Simulation summary

At the r2SCAN meta-GGA level, CaCdAl [P-62m] shows a density of states within about 0.2 eV of the Fermi level of 0.533 states/eV per atom.
According to SCAN, L12 NiAu3 [Pm-3m] (remark: doubtful) has a density of states within about 0.2 eV of the Fermi level of 0.658 states/eV per atom and a mean Fermi velocity of 4.962 10⁵ m/s.
According to RPBE, ReRh₃ [No. 194] has a density of states within about 0.2 eV of the Fermi level of 1.137 states/eV per atom.
According to DFT (PBE), ZnNiPCl [No. 119] (at 6 GPa) has a density of states within about 0.2 eV of the Fermi level of 0.536 states/eV per atom.
According to PBE+D3(BJ), 1T-TiTe2 [P-3m1] has a density of states within about 0.2 eV of the Fermi level of 0.474 states/eV per atom and a mean Fermi velocity of 4.568 10⁵ m/s.
According to LAK, fluorite-type cobalt disilicide (at 5 GPa) has a density of states within about 0.2 eV of the Fermi level of 0.318 states/eV per atom and a mean Fermi velocity of 7.864 10⁵ m/s.
According to PW91, AgMgAuSn [No. 216] (on the lattice of LiMgAuSn) has a density of states within about 0.2 eV of the Fermi level of 0.303 states/eV per atom and a mean Fermi velocity of 8.888 10⁵ m/s.
At the r²SCAN+rVV10 level, AuGaO₂ [No. 99] shows a density of states within about 0.2 eV of the Fermi level of 0.401 states/eV per atom and a mean Fermi velocity of 6.316 10⁵ m/s.
At the r2SCAN meta-GGA level, IrCo₂NiAl₄ [No. 47] (-2.25% biaxial strain in the (001) plane, other dimensions held) shows a density of states within about 0.2 eV of the Fermi level of 0.284 states/eV per atom, a spin polarisation near the Fermi level of 27.14 % and a largest spin moment on one atom of 0.738 μB.
According to DFT-LDA, hexagonal close-packed rhenium has a density of states within about 0.2 eV of the Fermi level of 0.809 states/eV per atom.
At the DFT (PBEsol) level, RbCl₃ [No. 139] shows a density of states within about 0.2 eV of the Fermi level of 1.475 states/eV per atom and a mean Fermi velocity of 2.352 10⁵ m/s.
At the DFT-LDA level, PtNi₃Ge₂Si₂ [No. 6] (+1.5% biaxial strain in the (001) plane, other dimensions held) shows a density of states within about 0.2 eV of the Fermi level of 0.314 states/eV per atom.
At the DFT (PBE) level, TaWSe₂Te₂ [No. 187] shows a density of states within about 0.2 eV of the Fermi level of 0.523 states/eV per atom.
According to DFT (PBEsol), Na6ZnSn2 [C2/m] (-0.8% biaxial strain in the (010) plane) has a density of states within about 0.2 eV of the Fermi level of 0.102 states/eV per atom.
At the DFT (PBE) level, WReS₄ [No. 187] (at 6 GPa) shows a density of states within about 0.2 eV of the Fermi level of 0.496 states/eV per atom and a largest spin moment on one atom of 0.000 μB.
At the r²SCAN+SOC level, tetragonal Ba122 (+0.8% uniaxial strain along [001]) shows a density of states within about 0.2 eV of the Fermi level of 0.601 states/eV per atom.
According to DFT (PBEsol), Co4GaGe3 [R3] (+1% biaxial strain in the (11-20) plane) has a density of states within about 0.2 eV of the Fermi level of 0.719 states/eV per atom, a spin polarisation near the Fermi level of -52.76 %, a largest spin moment on one atom of 0.272 μB, an energy relative to the unstrained cell of 2.151 meV/atom and a mean in-plane stress, positive in tension of 3.021 GPa.
Experimentally, CaAl2 (Fd-3m) has a Young's modulus of 85.5 GPa (nanoindentation) and a C11 of 97 GPa. According to DFT-LDA, cubic Laves phase CaAl₂ has a density of states within about 0.2 eV of the Fermi level of 0.447 states/eV per atom, a shear modulus (Hill average) of 46.11 GPa, a Young's modulus (Hill average) of 110.0 GPa, an elastic constant C11 of 120.6 GPa, an elastic constant C12 of 29.24 GPa and an elastic constant C44 of 46.42 GPa.
At the DFT-LDA level, Hf₅Co₄Ni [No. 123] (+1% biaxial strain in the (001) plane) shows a density of states within about 0.2 eV of the Fermi level of 0.968 states/eV per atom and a largest spin moment on one atom of 0.000 μB.
According to DFT (PBE), B1 silicon carbide has a density of states within about 0.2 eV of the Fermi level of 0.164 states/eV per atom, a mean Fermi velocity of 5.341 10⁵ m/s and an energy relative to the zinc blende structure of 742.0 meV/atom.
At the DFT-LDA level, silver fluoride [No. 221] (+2% biaxial strain in the (001) plane, other dimensions held) (remark: doubtful) shows a density of states within about 0.2 eV of the Fermi level of 0.147 states/eV per atom.
At the RPBE level, ordered In₀.₅Ga₀.₅As [No. 166] shows a density of states within about 0.2 eV of the Fermi level of 0.551 states/eV per atom.
At the WC level, HfMoN₂ [No. 123] shows a density of states within about 0.2 eV of the Fermi level of 0.612 states/eV per atom and a mean Fermi velocity of 4.998 10⁵ m/s.
At the DFT (PBE) level, IrPt₃Ge₂Si₂ [No. 6] (+2% biaxial strain in the (001) plane) shows a density of states within about 0.2 eV of the Fermi level of 0.284 states/eV per atom, an energy relative to the unstrained cell of 10.15 meV/atom and a mean in-plane stress, positive in tension of 5.076 GPa.